Computed values

crystal & space group & case & lab value & method & remark & mean atomic volume [A^3/atom] \\
\hline
tetragonal AgAuTi4 & P4/mmm & - & - & EAM (force field) & doubtful: it relaxed to a cell whose proportions differ from the given one's by over 8% & 18.0 \\
pilsenite (Bi4Te3) & R-3m & - & volume = 34.22 Å³/atom (diffraction) & PBEsol & - & 33.7 \\
TaNiCu4 & F-43m & - & - & r2SCAN & - & 12.3 \\
anti-NiAs-type niobium nitride & - & +1.6% uniaxial deformation along [0001] & unstrained NbN (P63/mmc): volume = 10.55 Å³/atom (diffraction) & HSE12 & - & 10.5 \\
orthorhombic AgCs4Cu3 & Pmm2 & -1% (001) biaxial strain & - & HISS & - & 43.2 \\
tetragonal AlMg2NaS4 & I-42m & -1.2% (100) biaxial strain & - & r2SCAN & - & 22.4 \\
rock-salt TiN & Fm-3m & +1% biaxial strain in the (111) plane & unstrained TiN (Fm-3m): volume = 9.49 Å³/atom (diffraction) & LDA & - & 9.2 \\
orthorhombic strontium pyroantimonate & Imma & - & - & PBEsol & - & 13.6 \\
trigonal Se3TaTeW & P3m1 & - & - & LDA & - & 21.4 \\
3C-silicon carbide & - & +0.5% (111) biaxial strain & unstrained SiC (F-43m): volume = 10.35 Å³/atom (diffraction) & WC & - & 10.4 \\
rhombohedral Au2InSb & R-3m & - & - & HSE06 & - & 23.0 \\
rhombohedral Ga5N2PSb2 & R3m & - & - & PET-OMAD-S (machine-learned potential) & - & 19.3 \\